Calculated properties

According to r2SCAN meta-GGA, wolframite-type MoMnO4 has a shear modulus of 49 GPa and a Young's modulus of 131 GPa.
According to r2SCAN meta-GGA, Ir2Ho5O12 (space group C2/m) has a bulk modulus of 172 GPa.
According to r2SCAN+rVV10, SnIn2S (space group I-42d) has a theoretical band gap of 0.00 eV.
According to derived from the RPA on formation and cohesion (on r2SCAN's orbitals), NiTiAs (space group Pnma) has a heat of formation per weight by the RPA of 1.256 kJ/g.
According to r2SCAN meta-GGA, DyNiGa (space group Pnma) (remark: 4f moments left out) has a net moment of 0.00 μB/atom.
According to r2SCAN+rVV10, AlCdAgTe3 (space group C2221) has a net moment of 0.00 μB/atom.
At the r2SCAN meta-GGA level, Mn2Nd2BaO7 (space group I4/mmm) (remark: 4f moments left out; the magnetic order is undecided) shows a largest atomic moment of 3.37 μB, a magnetisation of 0.60 T, a size of the spin polarisation at Fermi level of 100 % and a lead of parallel spins over the best other order of 0.0 meV per magnetic atom.
At the r2SCAN+rVV10 level, Ag2MgSiSe4 (space group I-42m) shows a density of 4.89 g/cm³, an energy above competing phases of 54 meV/atom and a cohesive energy of 3.54 eV/atom.
According to r2SCAN+rVV10, rocksalt LiBr (space group Fm-3m) has a net moment of 0.00 μB/atom.
According to r2SCAN meta-GGA, Ni4GeB (space group C2/c) (temperature: 1120, phases: both) has a volume of the crystal at 1120 K, by ab initio dynamics of 10.76 Å³ per atom.
At the the RPA on the spins' coupling (on r2SCAN+U's orbitals) level, TiV3O9 (space group Cc) (remark: too small to rank the orders) shows a lead of parallel spins by the RPA of -1 meV per magnetic atom.
According to r2SCAN meta-GGA, Sr2CuSe2O6Cl2 (space group P21/c) has a density of 4.42 g/cm³, an energy above competing phases of 4 meV/atom and a cohesive energy of 4.25 eV/atom.
At the r2SCAN meta-GGA level, a (100)-oriented orthorhombic SnCu4S4 surface shows an ionization energy of 4.76 eV.
According to r2SCAN+rVV10, Zn3LaAs3 (space group Pnma) has a bulk modulus of 73 GPa.
At the r2SCAN meta-GGA level, B1 YN shows a shear modulus of 128 GPa and a Young's modulus of 308 GPa.
At the r2SCAN meta-GGA level, a (40-1)-oriented NbAs2 surface (space group C2/m) shows a surface energy of 1.36 J/m2.
At the r2SCAN meta-GGA level, α-AlLi3H6 shows an energy to give off H2 of 0.39 eV per molecule and a mass that the first step gives off as H2 of 5.62 %.
According to r2SCAN meta-GGA, Al2Rh3Sc (space group P-3m1) has a bulk modulus of 189 GPa.
According to r2SCAN meta-GGA, NbNi12Sb3 (space group Pmm2) has a theoretical band gap of 0.00 eV.
At the r2SCAN+rVV10 level, a (1-10)-oriented surface of (C4H4N2)(C2I2) (space group P-1) shows an ionization energy of 5.69 eV.
At the r2SCAN+DMFT at 600 K with a fixed double counting, paramagnetic level, VNbSi4 (space group P2) shows a paramagnet's gap by DMFT of 0.0 eV, a mass enhancement by DMFT of 1.15, an electronic heat capacity coefficient γ by DMFT, per formula unit of 7.0 mJ/(mol K²), a largest instantaneous local moment along one axis by DMFT of 1.82 μB and a paramagnet's largest lasting local moment along one axis by DMFT of 0.21 μB.
At the r2SCAN meta-GGA level, Ga2Fe6B (space group P-3m1) shows a bulk modulus of 150 GPa.
At the r2SCAN meta-GGA level, the (113) surface of YPd15Sn4 (space group P4/mmm) shows a work function of 4.47 eV.
At the r2SCAN+rVV10 level, Cs2(N3)Cl (space group P4/mbm) shows a bulk modulus of 21 GPa.
According to r2SCAN meta-GGA, a (221)-oriented Ti3Si2 surface (space group P4/mbm) has a work function of 4.23 eV.
At the r2SCAN+rVV10 level, InAsSe (space group Pnma) shows a shear modulus of 13 GPa and a Young's modulus of 33 GPa.
At the r2SCAN+rVV10 level, LiCu2TaSe4 (space group P-42m) shows a net moment of 0.00 μB/atom.
According to r2SCAN meta-GGA, Be2ZnSe3 (space group Cc) has an energy of formation of -0.90 eV/atom.
At the r2SCAN meta-GGA level, SnLaF7 (space group P21/c) shows a density of 4.39 g/cm³, an energy above competing phases of -57 meV/atom and a cohesive energy of 5.00 eV/atom.
According to r2SCAN meta-GGA, tetragonal V2MnO4 (space group I41/amd) has a largest atomic moment of 3.91 μB, a magnetisation of 0.15 T and a lead of parallel spins over the best other order of -48.1 meV per magnetic atom. In experiments on V2MnO4 (Fd-3m), the ordered moment is 4.2 μB (for Mn, roughly, at 5 K, by neutron diffraction, on a powder). In experiments on V2MnO4 (spinel, Fd-3m), the saturation moment per atom is 0.293 μB (4 K).
According to HSE06 hybrid DFT, monoclinic NiP2 has a net moment of 0.00 μB/atom.
At the r2SCAN meta-GGA level, a (021)-oriented Fe2KGeN surface (space group Cmcm) shows a surface energy of 0.77 J/m2.